Task: estimate the MACE-MPA-0 (machine-learned potential) result for WC-type tantalum nitride (-2.4% (10-10) biaxial strain).
Answer: average volume per atom 11 Å^3/atom
Measurements on unstrained TaN (P-6m2) find a volume of 10.78 Å³/atom (diffraction).

Q: What does PET-OMat-S (machine-learned potential) give for VFe3 [Pm-3n]?
A: The polycrystalline longitudinal elastic wave velocity vl is 6.355 km/s, the shear sound speed (polycrystalline) is 3.365 km/s and the elastic Debye temperature θD is 490.4 K.